| Compound | Space group | Case | Theory | Remark | Result | measured |
|---|---|---|---|---|---|---|
| CaO6Pb2Pt | Cmmm | +3% uniaxial strain along [100] | WC | - | calculated electronic band gap 0.00 eV | - |
| CaS3Sn2 | I4/mmm | +1.5% uniaxial strain along [100], other dimensions held | DFT (PBEsol) | - | mean nearest-neighbour distance 2.826 Å; shortest Ca nearest-neighbour distance 2.815 Å; longest Ca–neighbour distance in the first coordination sphere 2.878 Å | - |
| MgPd3Sc2 | P4/mmm | - | PET-OMat-S (machine-learned potential) | without LO-TO splitting | top zone-centre optical mode 265 cm⁻¹ | - |
| F3SSe2Y3 | R32 | - | WC | - | E_form -2.95 eV per atom | - |
| AlInP2 | I-42d | - | SCAN | - | calculated electronic band gap 1.98 eV | In0.5Al0.5P (zincblende random alloy, F-43m): smallest direct gap = 2.6 eV (film, low-temperature optical absorption) |
| Cu4P | I4/m | - | DFT (PBEsol) | - | mean atomic volume 11.5 Å3/atom | - |
| AsTe3 | P4/mmm | - | PET-MAD-S 1.6 (machine-learned potential) | - | lowest optical phonon frequency at Γ (imaginary shown as negative) -51.08 cm⁻¹ | - |
| SrNiP | P-6m2 | on the lattice of SrPtP | DFT (PBEsol) | - | lowest optical phonon frequency at Γ (imaginary shown as negative) 112.1 cm⁻¹ | - |
| CCaNNi | P4/nmm | - | HSE06 hybrid DFT | doubtful: it includes the strain energy of another functional's geometry | E_form -0.44 eV per atom | - |
| N2SrZr | P4/nmm | - | HSEsol | - | calculated electronic band gap 2.23 eV | - |
| Ta2AsP | Cm | - | DFT (PBEsol) | - | largest normal-mode wavenumber at the simulation cell's Brillouin-zone center 406.8 cm⁻¹ | - |
| Cl6Na2Th | P-31m | - | r2SCAN+D3(BJ) | - | directionally averaged hole effective mass (harmonic mean) 1.701 m0; largest normal-mode wavenumber at the simulation cell's Brillouin-zone center 291.6 cm⁻¹ | - |
| CoPt5 | P4/mmm | - | PBEsol+SOC | - | magnetic moment per atom 0.46 μ_B/atom | - |
| CaGaScZn | F-43m | - | DFT (PBEsol) | - | mean atomic volume 20.5 Å3/atom | - |
| MoScV4 | F-43m | on the lattice of ScMoCr4 | DFT (PBEsol) | - | density of states within about 0.2 eV of the Fermi energy 1.628 states/eV per atom | - |
| Pb2Pt | Fm-3m | - | DFT-LDA | - | lowest optical phonon frequency at Γ (imaginary shown as negative) 100.5 cm⁻¹ | - |
| C2SiTi | P-4m2 | - | DFT (PBEsol) | - | lowest optical phonon frequency at Γ (imaginary shown as negative) 255.5 cm⁻¹; lattice thermal conductivity (κ_xx + κ_yy + κ_zz)/3 at room temperature 80.89 W/mK; κ_L (⊥ c, 300 K) 96.94 W/mK; isotropic average of the lattice thermal conductivity tensor at room temperature in the absence of isotopic disorder 87.75 W/mK | - |
| zeta-C3V4 | - | - | vdW-DF2 | - | density of states within about 0.2 eV of the Fermi energy 0.514 states/eV per atom | - |
| KBaP | F-43m | - | PBEsol+D3(BJ) | - | Poisson's ratio from the Hill-averaged bulk and shear moduli 0.312; longitudinal sound speed in the polycrystalline material 3.686 km s⁻¹; shear sound speed (polycrystalline) 1.927 km s⁻¹; Debye temperature from elastic constants 197.8 K | - |
| C2Ge5Sn | R3m | +1.5% biaxial strain in the (0001) plane | r2SCAN meta-GGA | - | mean atomic volume 19.2 Å3/atom | - |
| SrNiGeN | P4/nmm | - | DFT (PBEsol) | doubtful | density of states within about 0.2 eV of the Fermi energy 0.287 states/eV per atom | - |
| Cu2LaPt | R3m | - | r2SCAN meta-GGA | - | E_form -0.54 eV per atom | - |
| AuHfPt2 | I4/mmm | - | HSE06 hybrid DFT | - | calculated electronic band gap 0.00 eV | - |
| MnRuSn4 | I422 | - | r2SCAN meta-GGA | - | density of states within about 0.4 eV of the Fermi energy 0.458 states/eV per atom; spin polarization near the Fermi level -19.73 %; largest normal-mode wavenumber at the simulation cell's Brillouin-zone center 220.2 cm⁻¹; maximum atom-resolved spin moment 3.553 μB; enthalpy of mixing ΔH_mix from the I4/mcm end members MnSn2 and RuSn2 -46.20 meV atom⁻¹ | - |
| Ir2MgSn2 | P-3m1 | +1.5% biaxial strain in the (11-20) plane | DFT (PBEsol) | - | calculated electronic band gap 0.00 eV | - |
| InGaMgO4 | Imma | - | HSE06 hybrid DFT | - | m_e* 0.29 m0 | - |
| BiCaHMg | P4/nmm | - | LDA+SOC | - | E_form -0.61 eV per atom | - |
| Al4InN2Sb3 | R3m | - | r2SCAN meta-GGA | - | mean atomic volume 22.1 Å3/atom | - |
| K3Na6As2P | Immm | +3% biaxial strain in the (010) plane, other dimensions held | PET-OMat-S (machine-learned potential) | - | strain energy per atom 6.020 meV atom⁻¹; ⟨σ_∥⟩ (tension positive) 1.193 GPa | - |
| AlInN2 | P3m1 | -1.6% uniaxial strain along [1-100] | LAK | - | calculated E_g (direct) 1.629 eV | Al0.5In0.5N (alloy, wurtzite, P63mc): optical gap = 2.56 eV (film, sputtered on sapphire, degenerate n-type 10^20-10^21 cm-3, Burstein-Moss shifted) |
| BaGaSiZn2 | I4mm | - | HSE06 hybrid DFT | - | density of states within about 0.2 eV of the Fermi energy 0.270 states/eV per atom | - |
| MnNb2 | I4/mmm | - | HSE06 hybrid DFT | - | compression modulus 215 GPa | - |